Simulation summary

Q: What does PET-OMat-S (machine-learned potential) give for CdTe (R3m)?
A: The B$_0$ is 33 GPa.
In experiments on CdTe (zincblende, F-43m), the bulk modulus is 42 GPa (powder, high-pressure XRD).

Q: What does DFT (PBEsol) give for Mn$_2$Zr$_2$CSi$_2$ (I4/mmm)?
A: The B$_0$ is 192 GPa.

Q: What does DFT (PBEsol) give for LaRuSi$_2$ (Cmcm)?
A: The B$_0$ is 124 GPa.

Q: What does EAM (force field) give for CsCl-type TiCo?
A: The B$_0$ is 129 GPa.
Measurements on it find a bulk modulus of 154 GPa.

Task: estimate the SevenNet-l3i5 (machine-learned potential) result for Pt$_2$PdFe$_3$ (P3m1).
Answer: B$_0$ 127 GPa

Q: What does MACE-MPA-0 (machine-learned potential) give for Co$_4$CuIn$_3$ (P3m1)?
A: The B$_0$ is 94 GPa.

Q: What does PET-OMat-S (machine-learned potential) give for Hf$_2$Ti$_4$AuSb (Pm)?
A: The B$_0$ is 120 GPa.

Task: estimate the DFT (r2SCAN) result for NbRuIr$_2$ (P4/mmm).
Answer: B$_0$ 324 GPa